DFT results

[PBE+D3(BJ)] CdSbSe3 [C2/m]: mean distance from the Se site to its 3 nearest neighbours = 2.736 Å
[DFT (PBE)] IrCo [R-3m], -2.4% biaxial strain in the (11-20) plane, other dimensions held: net magnetic moment = 0.00 μB per atom
[PET-OMAD-S (machine-learned potential)] 8H-carborundum, -1.5% uniaxial strain parallel to [0001]: volume = 10.2 Å³ per atom [observed: unstrained SiC (8-layer polytype, P63mc): volume = 10.34 Å³/atom (diffraction)]
[HSE06@PBE] SnHfSi2O8 [Pmmm]: computed smallest direct gap = 3.643 eV
[MACE-MPA-0 (machine-learned potential)] GeSi5N8 [Pm], -1.5% biaxial strain in the (100) plane: volume = 10.7 Å³ per atom
[PET-OMat-S (machine-learned potential)] 2H-CuInO2 [P63/mmc] (remark: without LO-TO splitting): highest zone-center phonon frequency = 679 cm⁻¹ [observed: CuInO2 (3-layer polytype, R-3m): highest zone-centre phonon = 678 cm⁻¹ (powder, Raman)]
[PET-OMAD-S (machine-learned potential)] In5GaBi6 [P-4m2], +0.75% biaxial strain in the (100) plane: energy relative to the unstrained cell = 0.436 meV/atom, mean in-plane stress, positive in tension = 0.274 GPa
[DFT (PBEsol)] Sr3HfMn2O9 [P4mm], (001) biaxial strain, ε = -1.5%: density of states within about 0.4 eV of the Fermi level = 0.304 states/eV per atom, spin polarisation near the Fermi level = -19.50 %, largest spin moment on one atom = 2.632 μB, energy relative to the unstrained cell = 2.174 meV/atom, mean in-plane stress, positive in tension = -2.598 GPa
[DFT (PBEsol)] AgAuCu3Al5 [Cm]: density of states within about 0.2 eV of the Fermi level = 0.225 states/eV per atom
[DFT (PBE)] ordered Ge0.25Si0.75O2 [P3]: volume = 16.7 Å³ per atom
[DFT (PBEsol)] VNbO4 [I-4m2], ↑↓↑↓ spin stacking of (001) planes (remark: doubtful): density of states within about 0.4 eV of the Fermi level = 0.532 states/eV per atom
[r2SCAN+rVV10] GaBP2 [P-3m1], on the lattice of AlBP2: mean distance to the nearest neighbour = 2.169 Å, mean distance from the Ga site to its 6 nearest neighbours = 2.483 Å
[GFN1-xTB (tight binding)] ordered W0.25Mo0.75S2, two-dimensional (2D) nanosheet, uniaxial Δa/a_0 = +1.5%, with a the shortest lattice vector: mean electron effective mass = 0.51 electron masses
[DFT (PBE)] Zn2SnGeO6 [R3], -0.75% biaxial strain in the (0001) plane: hole mass (harmonic mean over directions) = 2.261 m_e, energy relative to the unstrained cell = 1.428 meV/atom, mean in-plane stress, positive in tension = -2.864 GPa
[DFT (r2SCAN)] ordered Ga0.125Al0.875P [Pm]: lattice constant a = 6.352 Å, lattice constant b = 7.731 Å, lattice constant c = 6.690 Å, density = 2.560 g/cm³, mean distance to the nearest neighbour = 2.368 Å, β of the conventional cell = 90.00 °
[DFT (LDA)] Cr3MnSi4 [R3], (0001) biaxial strain, ε = +1.6%: strain normal to the (0001) plane = -1.099 %
[DFT (PBE)] PdO2 [P42/mnm]: density of states within about 0.2 eV of the Fermi level = 0.769 states/eV per atom
[DFT (PBE)] TiNbO4 [I-4m2], -0.75% uniaxial strain parallel to [100]: net magnetic moment = 0.11 μB per atom
[DFT (LDA)] BiSbO2Te2 [Cmmm], at 6 GPa: density of states within about 0.2 eV of the Fermi level = 0.329 states/eV per atom
[DFT (PBE)] Na2TaSbO6 [R-3], at 9 GPa: computed band gap = 3.20 eV
[DFT (PBE)] CuNbO3 [R-3]: volume = 11.8 Å³ per atom [observed: CuNbO3 (C2/m): volume = 13.54 Å³/atom (diffraction)]
[DFT (PBE)] ordered MnS0.5Se0.5 [P-6m2], at a pressure of 15 GPa: mean Fermi velocity = 2.588 10⁵ m/s, largest spin moment on one atom = 2.241 μB
[DFT (PBE)] tetragonal zirconium oxide sulfide [P4/nmm], (001) biaxial strain, ε = -1.5%: lattice constant a = 3.557 Å, lattice constant c = 6.469 Å, density = 5.650 g/cm³, mean distance to the nearest neighbour = 2.379 Å, shortest distance from Zr to its first shell of neighbours = 2.187 Å, longest distance from Zr to its first shell of neighbours = 2.187 Å [observed: unstrained ZrOS (cubic, P213): density = 4.87 g/cm³]
[rev-vdW-DF2] SnBi2Sb2Te7 [P3m1], (0001) biaxial strain, ε = +1.6% (remark: doubtful: the gap is so narrow that the bands may be crossed or inverted): computed smallest direct gap = 0.097 eV
[PET-OMAD-S+D3(BJ) (machine-learned potential)] KMo3S3 [P6_3/m], (0001) biaxial strain, ε = -1%: energy relative to the unstrained cell = 0.922 meV/atom, mean in-plane stress, positive in tension = -0.813 GPa
[MACE-MPA-0 (machine-learned potential)] double perovskite barium ferromolybdate, at a pressure of 3 GPa: volume = 13.5 Å³ per atom [observed: Ba2FeMoO6 (Fm-3m) at ambient pressure: volume = 13.13 Å³/atom (diffraction)]
[PBE+D3(BJ)] sulphur [P3_221]: lattice constant a = 4.327 Å, lattice constant c = 4.411 Å, density = 2.233 g/cm³, mean distance to the nearest neighbour = 2.077 Å, shortest distance from S to its first shell of neighbours = 2.077 Å, longest distance from S to its first shell of neighbours = 2.077 Å [observed: S (octahedral (orthorhombic), Fddd): density = 2.07 g/cm³ (273 K)]
[PET-OMat-S (machine-learned potential)] ordered Zr0.25Ti0.75O2 [P-4m2], +0.75% uniaxial strain parallel to [110]: energy relative to the unstrained cell = 0.315 meV/atom, uniaxial stress, positive in tension = 1.080 GPa
[DFT (PBEsol)] ordered NiGe0.25Si0.75 [Pm], under biaxial strain of +3% in the (001) plane, other dimensions fixed: density of states within about 0.2 eV of the Fermi level = 0.286 states/eV per atom
[PET-OMat-S (machine-learned potential)] W4ZrN5 [I4/m], at a pressure of 3 GPa: volume = 10.7 Å³ per atom
[DFT (PBEsol)] ordered GeS0.5Se0.5, two-dimensional (2D) nanosheet, uniaxial Δa/a_0 = +4%, with a the shortest lattice vector: lowest optical phonon at the zone centre (negative if imaginary) = 24.49 cm⁻¹
[PET-OMAD-S (machine-learned potential)] LaAgPbSb [P4/nmm]: shear modulus (Hill average) = 17.69 GPa, Young's modulus (Hill average) = 48.18 GPa, elastic constant C11 = 89.68 GPa, elastic constant C12 = 54.16 GPa, elastic constant C13 = 43.59 GPa, elastic constant C33 = 69.37 GPa